Crystal, Symmetry, System, experiment, Method, Remark, Result
Mg3RuPd2Sn3, P-62m, "(10-10) surface, 6.6 Å film", -, r2SCAN+SOC, doubtful: it includes the strain energy of another functional's geometry, surface energy 1.09 J/m2
tetragonal hafnium titanium molybdenum nitride HfTi3Mo4N4, I4mm, -, -, DFT-HSE06, -, electronic density of states near the Fermi level (within about 0.4 eV) 0.384 states/eV per atom; energy relative to the composition-weighted average of HfMoN and TiMoN in their P4/nmm forms 21.55 meV per atom
calcium metagermanate wollastonite, P-1, "Cu_Ge defect (site 2 of 3), 1 out of 6", -, BEEF-vdW, -, M_tot per cell 3 μ_B; maximum local spin moment 0.985 μ_B
monoclinic CsRbHOCl, Cm, "V_H^{0} defect, relative to the pure elements, supercell of 30 atoms", -, r2SCAN+D4, -, formation energy E_f 2.75 eV
SnSi3C2Ge2, Pm, "neutral Si vacancy (site 3 of 6), 32-atom cell, from the pure elements", -, DFT (LDA), doubtful: it includes the strain energy of another functional's geometry, formation energy E_f 1.13 eV
trigonal copper tin phosphide Cu2SnP2, P-3m1, "(11-20) face, 5.7 Å thick layer", -, DFT-r2SCAN, -, mean nearest-neighbor separation 2.374 Å; film thickness (nucleus to nucleus) 3.896 Å; shortest nearest-neighbor distance 2.288 Å
trigonal strontium indium aluminum germanide SrInAlGe2, P3m1, "(11-20) face, 6.5 Å thick layer", -, DFT-PBEsol, -, electronic density of states near the Fermi level (within about 0.2 eV) 0.291 states/eV per atom
trigonal hafnium tantalum niobium nitride Hf3Ta2NbN6, P3m1, "O_N defect (site 4 of 6), 1 out of 24", -, HSEsol, -, electronic density of states near the Fermi level (within about 0.4 eV) 0.229 states/eV per atom
B-diniobium pentoxide, C2/c, "Zr_Nb defect, 1 out of 8", -, r2SCAN+D3(BJ)-ATM, -, ΔE_sub 0.61 eV
tetragonal Zr2Nb intermetallic, P4/nmm, "(001) face, 11.3 Å thick layer", -, DFT-PBEsol, -, vacuum work function 3.39 eV
Cr2O3, Immm, -, Cr2O3 (R-3c): volume = 9.65 Å³/atom (diffraction), rigid-ion Morse (force field), not the ground state, mean atomic volume 10.2 Å^3/atom
orthorhombic strontium gold zinc germanide Sr2AuZn4Ge3, C222, "K_Sr defect, 1 out of 6", -, DFT-r2SCAN, -, lattice parameter along the a axis 6.087 Å; b-axis lattice constant 6.141 Å; c 10.83 Å; ⟨d⟩ from the doped site to its 16 NNs 3.398 Å; per-atom volume change ΔV/V_0 0.409 %
orthorhombic tin germanide SnGe3, Cmcm, "(001) face, 6.3-Å-thick slab passivated with hydrogen", -, r2SCAN+SOC, -, electron affinity 3.37 eV
NbMnCoGa, F-43m, "neutral Co vacancy, 32-atom cell", -, DFT-r2SCAN, "doubtful: the average over energy may be far from the value at the Fermi level itself, and can even change the other way", electronic density of states near the Fermi level (within about 0.4 eV) 0.834 states/eV per atom
post-perovskite calcium metastannate, -, "(110) face, 9.0 Å thick layer", -, DFT-PBEsol, -, electron affinity 4.13 eV
AlBr4, P-1, "Cl substituting for Br (site 2 of 4), 2.5% Cl", -, HSE06+D3(BJ), -, computed max. energy gap near E_F 3.491 eV; computed E_LUMO − E_HOMO 3.491 eV